DFT results

SiO2 [Cc] by PBE+D3 (remark: doubtful) -> hole effective mass (harmonic mean over directions) 2.977 m₀
CuC5N3H4S [P21], at 6 gigapascals by PBE+D3 -> volume per atom 9.6 A^3/atom [lab value: CuC5N3H4S (P21) at ambient pressure: volume = 12.08 Å³/atom (293 K, diffraction)]
TiO2(B) [C2/m], uniaxial strain ∥ [010]: -2% by GFN1-xTB (tight binding) -> volume per atom 10.5 A^3/atom [lab value: unstrained TiO2 (P42/mnm): volume = 10.41 Å³/atom (diffraction)]
indium gallium oxide (In5Ga3O12) [P1] by HSE06@PBE -> calculated smallest direct gap 2.659 eV
Mg4HfTiO8 [P2221], +0.8% biaxial strain in the (001) plane by DFT-PBEsol -> E_strain 0.772 meV per atom, mean biaxial stress (tension positive) 1.559 GPa
Lu2GaAlO6 [R3] by DFT-r2SCAN -> hole effective mass (harmonic mean over directions) 2.246 m₀, Hill shear modulus 89.73 GPa, VRH-averaged elastic modulus E 227.8 GPa, elastic stiffness c11 363.4 GPa, elastic stiffness c12 172.6 GPa
Ga3AlO6 [R3] by DFT-PBE -> elastic-constant Debye temperature TD 646.9 K
ZnO [P63mc] by DFT-PBE (remark: doubtful) -> static dielectric constant ε0 11.3 [lab value: ZnO (wurtzite, P63mc): static permittivity = 8.5 (298 K)]
lanthanum scandium oxide (LaScO3) [P3m1] by DFT-PBE -> effective mass of electrons 1.06 m₀
lead calcium zirconium oxide (Pb7CaZr8O24) [Pm-3m] by MACE-MPA-0 (machine-learned potential) (remark: without LO-TO splitting) -> highest Γ-point phonon frequency 800 cm⁻¹
yttrium bismuth aluminum oxide (YBiAl2O6) [P-3m1] by mBJ -> hole effective mass (harmonic mean over directions) 1.918 m₀
silver bromide (AgBr) [Fm-3m], cell parameters taken from AgCl by PBE+D3 -> Poisson's ratio (Hill) 0.421 [lab value: unstrained AgBr (rock salt, Fm-3m): Poisson's ratio = 0.399 (single crystal, 300 K, Hill average of measured single-crystal constants, ultrasonic pulse)]
PtSSe, two-dimensional crystal, strained +3% along both in-plane axes by GFN1-xTB (tight binding) -> E_strain 15.26 meV per atom, mean in-plane 2D stress (positive = tensile) 2.035 N/m
Au2AsCl [R3m] by PBEsol+D4 -> formation energy 0.14 eV atom⁻¹
indium gallium aluminum arsenide (InGaAlAs3) [Imm2], uniaxial strain ∥ [010]: -1.5% by PBEsol+D3(BJ) -> calculated Eg 0.17 eV
Nb-Mo compound NbMo [Cmmm] by MACE-MPA-0 (machine-learned potential) -> compression modulus 250 GPa
Sr-Al compound SrAl4 [I4/mmm] by DFT-PBEsol -> lattice constant a 4.413 Å, unit-cell parameter c 11.20 Å, mass per unit volume 2.979 g/cm3, avg. NN distance rNN 2.780 Å, shortest Sr nearest-neighbour distance 3.379 Å, first-shell Sr bond distance (max.) 3.564 Å [lab value: a = 4.46 Å (BaAl4 type (D1_3), X-ray diffraction), density = 2.948 g/cm³ (X-ray density)]
Mo2SeTe3 [P3m1], at 4 gigapascals by PBE0@PBE -> calculated smallest direct gap 2.152 eV
titanium tin tantalum sulfide (TiSnTaS6) [P3m1], under biaxial strain of +2% in the (0001) plane by PBE+D3(BJ) -> DOS near EF (about ±0.2 eV) 0.315 states/eV per atom, E_strain 7.939 meV per atom, mean biaxial stress (tension positive) 3.341 GPa
Sc2AsPO8 [I-4m2], +1.5% biaxial strain in (001), no Poisson relaxation by DFT-r2SCAN -> avg. NN distance rNN 1.716 Å, shortest Sc nearest-neighbour distance 2.156 Å, first-shell Sc bond distance (max.) 2.331 Å
fluorite CdF2 [Fm-3m], at 8 GPa by DFT-r2SCAN -> hole effective mass (harmonic mean over directions) 2.778 m₀
Au4InP [F-43m] by MACE-MPA-0 (machine-learned potential) -> lowest ω_opt(Γ) (< 0 if imaginary) -109.1 cm⁻¹
cubic perovskite KBiO3 by DFT-PBEsol -> Poisson's ratio (Hill) 0.200, longitudinal acoustic velocity (polycrystalline average) 5.381 km/s, vt (polycrystal) 3.295 km/s, elastic-constant Debye temperature TD 439.0 K
La-Fe-Al compound La2FeAl3 [R-3m] by optB88-vdW (remark: doubtful: it includes the strain energy of another functional's geometry) -> formation energy -0.31 eV atom⁻¹